LDA gives Fe3CoNi8 [P2/m] a cell volume per atom of 10.2 Å³ per atom.
PET-OMat-S (machine-learned potential) predicts that MoVC2 [P6_3mc] (at 6 GPa) has a cell volume per atom of 10.8 Å³ per atom.
SevenNet-0 (machine-learned potential) predicts that TiSi3C4 [P3m1] has a cell volume per atom of 11.1 Å³ per atom.
LDA predicts that SnGeSb4Te8 [R-3m] (at 4.5 GPa) has a cell volume per atom of 28.1 Å³ per atom.
PBE gives ordered Hf0.25Zr0.75O2 [Pmmm] (at 9 GPa) a cell volume per atom of 10.7 Å³ per atom.
PBEsol predicts that Y3ScO6 [R3] (+1% biaxial strain in the (10-10) plane) has a cell volume per atom of 13.7 Å³ per atom.
RPBE gives HfZrSi4 [F222] a cell volume per atom of 16.7 Å³ per atom.
Stillinger-Weber (force field) predicts that wurtzite ZnS has a cell volume per atom of 19.8 Å³ per atom. In experiments on it, the volume is 19.81 Å³/atom (diffraction).
PET-MAD-S 1.6 (machine-learned potential) predicts that antifluorite K2PtCl6 has a cell volume per atom of 26.2 Å³ per atom. In experiments on it, the volume is 25.14 Å³/atom (100 K, diffraction).
PBE+D3(BJ) gives ZrSnTe4 [P2/m] (+2% uniaxial strain along [001]) a cell volume per atom of 30.7 Å³ per atom.
PBEsol gives rock-salt TiN a cell volume per atom of 9.3 Å³ per atom. When it is measured, the volume is 9.49 Å³/atom (diffraction).
PBE+D3(BJ) gives SbBNAs [R3m] a cell volume per atom of 16.5 Å³ per atom.
PET-OMat-S (machine-learned potential) gives Ti2Fe4PbC [R-3m] a cell volume per atom of 13.0 Å³ per atom.
PBEsol gives WSi2C3 [P3m1] a cell volume per atom of 11.2 Å³ per atom.
LDA gives rhombohedral BaTiO3 (+1.6% biaxial strain in the (0001) plane) a cell volume per atom of 12.6 Å³ per atom. Experimentally, unstrained BaTiO3 (R3m) has a volume of 12.84 Å³/atom (diffraction).
rev-vdW-DF2 predicts that GeSi5C5Sn [P3m1] (+2.4% biaxial strain in the (0001) plane) has a cell volume per atom of 13.6 Å³ per atom.
LDA gives NaCuI2 [R-3m] a cell volume per atom of 25.6 Å³ per atom.
PET-OMAD-S+D3(BJ) (machine-learned potential) predicts that CdHg2Te3 [C2] has a cell volume per atom of 27.8 Å³ per atom.
MACE-MPA-0+D3(BJ) (machine-learned potential) gives Zn3Bi2S2Cl8 [C2/m] (-0.5% biaxial strain in the (001) plane) a cell volume per atom of 23.6 Å³ per atom.
LDA gives SrSnO2 [Cmc2_1] a cell volume per atom of 16.1 Å³ per atom.
r2SCAN gives HfZrN2 [Pmmn] (-2% biaxial strain in the (001) plane) a cell volume per atom of 11.4 Å³ per atom.
PBE predicts that ZrC [P6_3/mmc] (at 10 GPa) has a cell volume per atom of 12.4 Å³ per atom. Experiment gives ZrC (Fm-3m) at ambient pressure a volume of 12.98 Å³/atom (298 K, diffraction).
LDA gives TiMoGe2 [P-6m2] (+1.6% biaxial strain in the (0001) plane) a cell volume per atom of 15.4 Å³ per atom.
PBE gives ordered Ag2Sb0.5As0.5 [P4mm] (-3% uniaxial strain along [100]) a cell volume per atom of 20.3 Å³ per atom.
MACE-MPA-0 (machine-learned potential) predicts that YNbO4 [I-4m2] (+2% uniaxial strain along [110]) has a cell volume per atom of 15.4 Å³ per atom. When unstrained YNbO4 (C2/c) is measured, the volume is 12.36 Å³/atom (diffraction).
PET-OMAD-S (machine-learned potential) predicts that Sn2GeSi [R3m] has a cell volume per atom of 27.7 Å³ per atom.
LDA predicts that TiO2-II (-0.5% uniaxial strain along [001]) has a cell volume per atom of 9.9 Å³ per atom. When unstrained TiO2 (P42/mnm) is measured, the volume is 10.39 Å³/atom (300 K, diffraction).
PET-OMAD-S (machine-learned potential) predicts that SnSi5 [P3m1] (+2.4% biaxial strain in the (0001) plane) has a cell volume per atom of 22.9 Å³ per atom.
PET-MAD-S 1.6 (machine-learned potential) gives NbMoCu6 [P-6m2] (at 2 GPa) a cell volume per atom of 12.8 Å³ per atom.
PET-OMat-S (machine-learned potential) predicts that La2Co3 [Cmce] (+1% biaxial strain in the (001) plane) has a cell volume per atom of 19.1 Å³ per atom. Measurements on unstrained La2Co3 (Cmce) find a volume of 19.59 Å³/atom (diffraction).
PBE predicts that SnSi5C4Ge2 [P3m1] (-1.2% uniaxial strain along [1-100]) has a cell volume per atom of 14.5 Å³ per atom.
PBE+D2 gives B2 MgAg [Pm-3m] a cell volume per atom of 18.9 Å³ per atom. In experiments on it, the volume is 17.64 Å³/atom (diffraction).